PET-OMAD-S (machine-learned potential) run on PbCdPAs (I212121) finished: isotropic shear modulus μ (Hill approximation) = 22.48 GPa, E_VRH = 58.72 GPa, Voigt-Reuss-Hill Poisson ratio ν_VRH = 0.306, longitudinal acoustic velocity (polycrystalline average) = 3.564 km s⁻¹, S-wave velocity of the polycrystalline material = 1.884 km s⁻¹, θD from the mean sound velocity = 206.8 K
MACE-MPA-0 (machine-learned potential) run on Ag6Si (C2/m) finished: isotropic shear modulus μ (Hill approximation) = 18.32 GPa, E_VRH = 51.33 GPa, Voigt-Reuss-Hill Poisson ratio ν_VRH = 0.401, longitudinal acoustic velocity (polycrystalline average) = 3.471 km s⁻¹, S-wave velocity of the polycrystalline material = 1.411 km s⁻¹, θD from the mean sound velocity = 183.5 K
MS2 run on PtTiZr (P4/nmm) (remark: doubtful: it includes the strain energy of another functional's geometry) finished: E_f = -0.71 eV/atom
r²SCAN run on Ag2MgGeS4 (P-42m) finished: average electron effective mass = 0.31 m_0
GGA-PBEsol run on Mn4Co4BiSb3 (P-43m) finished: lowest zone-center optical phonon frequency (negative if imaginary) = 88.92 cm-1
optPBE-vdW run on SnTe (R-3m), biaxial ε∥ = +0.75%, (0001) plane finished: average volume per atom = 36.2 Å^3/atom; vs measured: unstrained SnTe (Fm-3m): volume = 31.55 Å³/atom (diffraction)
MACE-MPA-0 (machine-learned potential) run on ZnPdLu2O6 (R-3) finished: elastic constant C44 = 38.77 GPa, highest Gamma-point phonon wavenumber of the calculated cell = 551.2 cm-1, Voigt-Reuss-Hill Poisson ratio ν_VRH = 0.336, longitudinal acoustic velocity (polycrystalline average) = 4.838 km s⁻¹, S-wave velocity of the polycrystalline material = 2.403 km s⁻¹, θD from the mean sound velocity = 348.4 K
r²SCAN run on AlTaN (P4/nmm) finished: average volume per atom = 13.1 Å^3/atom
r²SCAN run on Co2AuAgSr2Si4 (C222) (remark: without LO-TO splitting) finished: ω_max(Γ) = 344 cm-1
MS2 run on MgAg2GeO4 (I-4) (remark: doubtful: it includes the strain energy of another functional's geometry) finished: E_f = -1.43 eV/atom
r²SCAN run on Au2Al (Cmc21) finished: length of lattice vector a = 3.242 Å, lattice constant b = 8.977 Å, c-axis lattice parameter = 7.040 Å, density ρ = 13.64 g/cm3, average nearest-neighbour interatomic distance = 2.674 Å
MACE-MPA-0 (machine-learned potential) run on Ni4RhFe (Amm2) finished: E_f = -0.03 eV/atom